crystal	space group	theory	superconducting transition temperature from isotropic Eliashberg theory [K]	lab value
rhombohedral Y4GeS3	No. 166	isotropic Eliashberg theory in PBEsol	0.0	-
cubic Zn3Al	No. 221	isotropic Eliashberg theory in PBEsol	0.8	-
cubic Zr3Bi	No. 223	isotropic Eliashberg theory in PBEsol	12.1	superconducting temperature 3.4 K (A15, synthesised at high pressure)
LaPt2B2C	I4/mmm	isotropic Eliashberg theory in PBEsol	5.4	superconducting temperature 10.5 K
rhombohedral CaTi3N4	No. 166	isotropic Eliashberg theory in r2SCAN	5.2	-
C49 HfSi2	Cmcm	isotropic Eliashberg theory in PBEsol	0.0	-
SrZn2	Imma	isotropic Eliashberg theory in PBEsol	0.5	-
tetragonal Au2InPb3	No. 115	isotropic Eliashberg theory in PBEsol	1.6	-